Computed values

| Crystal | Space group | Case | measured | Theory | Remark | Result |
|---|---|---|---|---|---|---|
| Cr₂Mo₃W₃N₈ | P3m1 | - | - | MACE-MPA-0 (machine-learned potential) | - | bulk modulus 431 GPa |
| SnInAu | P6₃mc | Zn_Au defect, 1 in every 8 substituted | - | r2SCAN+SOC | - | density of states within about 0.4 eV of the Fermi level 0.387 states/eV per atom |
| AlFe₈Nb₂Ta | P3m1 | neutral v_Nb defect (next to 3 Al, 12 Fe and 1 Ta), supercell of 36 atoms | - | r2SCAN | - | density of states within about 0.4 eV of the Fermi level 0.826 states/eV per atom; spin polarisation near the Fermi level 2.42 %; net spin moment of the cell 47.99 μB; largest spin moment on one atom 2.546 μB |
| MnFe3CoNi | P4mm | (110) surface, 3.5 Å film | - | HSE06 | - | magnetic moment 2.69 μB/atom |
| In2Ga2S3Se | Cm | sheet, 1 layer | - | r2SCAN+D3(BJ) | - | computed band gap 2.39 eV |
| Nb3S | C2 | Se substituting for S, 1 in 8 | - | PBEsol | - | density of states within about 0.4 eV of the Fermi level 0.642 states/eV per atom |
| TiHf₂C₂ | C2/m | - | - | BEEF-vdW | - | density of states within about 0.2 eV of the Fermi level 0.382 states/eV per atom |
| SnPd₂Ca (10-10) | P6₃/mmc | 11.8 Å thick film | - | HSE12 | - | work function 3.51 eV |
| quartz-type germania | - | W_Ge defect, 1 in every 9 substituted | - | HSE06 | - | lattice constant a 5.054 Å; lattice constant c 5.804 Å; mean distance from the doped site to its 4 nearest neighbours 1.905 Å; change in volume per atom 3.175 % |
| ZnCs₂Si (010) | Cmcm | 7.8 Å thick film | - | PBEsol | - | computed band gap 0.00 eV |
| lead selenate (PbSeO₄) | P2₁/c | - | band gap 4.3 eV (powder, diffuse reflectance) | HSEsol | - | computed widest gap near the Fermi level 5.017 eV; computed gap between filled and empty levels 5.017 eV |
| TaAt₄ | C2/m | I_At defect (site 3 of 3), 1 in every 24 substituted | - | HSE06+D3(BJ) | doubtful: it includes the strain energy of another functional's geometry | substitution energy -0.36 eV |
| lithium zinc phosphate (LiZnPO₄) | I-4 | - | - | MACE-MPA-0 (machine-learned potential) | - | lowest optical phonon at the zone centre (negative if imaginary) 166.4 cm⁻¹ |
| VZr₂Te₆ | - | neutral Va_Te defect (next to 3 Zr) in a sheet, supercell of 27 atoms | - | r2SCAN | doubtful | work function 5.19 eV |
| ZnPt₂CaSi | P4/nmm | neutral v_Ca defect, supercell of 30 atoms | - | r2SCAN | - | mean outward shift of the defect site's first shell of neighbours -0.023 Å; largest shift of a host atom 0.080 Å |
| InAl3N2As2 | P3m1 | (11-20) surface, 5.5 Å film | - | HSE06 | doubtful: it includes the strain energy of another functional's geometry | surface energy 0.61 J/m2 |
| Rb₂Li₄SbBi | Pmm2 | neutral Rbᵢ defect, 32-atom cell, μi = μi(pure element) | - | HSE06 | doubtful: it includes the strain energy of another functional's geometry | formation energy 1.81 eV |
| La2Ir3NiP4 | P-4m2 | neutral P-on-Ni antisite, 40-atom cell | - | vdW-DF-C09 | - | density of states within about 0.4 eV of the Fermi level 0.420 states/eV per atom |
| AlIn₆PSb₆ | P1 | - | - | PBEsol | - | lattice constant a 6.386 Å; lattice constant b 7.791 Å; lattice constant c 10.07 Å |
| BiScZrLa₂Sb | Imm2 | - | - | PET-OMat-S (machine-learned potential) | - | shear modulus (Hill average) 26.54 GPa; Young's modulus (Hill average) 69.45 GPa; energy of mixing from La2Sc2BiSb and La2Zr2BiSb in the I4mm structure 22.55 meV/atom; Poisson's ratio (Hill average) 0.308; longitudinal speed of sound in a polycrystal 3.686 km/s; transverse speed of sound in a polycrystal 1.940 km/s |
| Ga₂IrZr (110) | Cmcm | 7.7 Å thick film | - | r2SCAN | - | surface energy 2.06 J/m2 |
| FeSi | Pm-3m | (110) surface, 5.8 Å film | - | HSE06 | doubtful: it includes the strain energy of another functional's geometry | surface energy 2.29 J/m2 |
| AlSiO₃ | - | (10-10) film, about 8 Å thick, orientation given in the ordered crystal's axes, with sulfur in place of the outermost oxygen | - | r2SCAN | - | electron affinity 2.50 eV |
| LaYCo2 | Amm2 | (010) surface, 4.0 Å film | - | PBEsol | - | magnetic moment 0.24 μB/atom |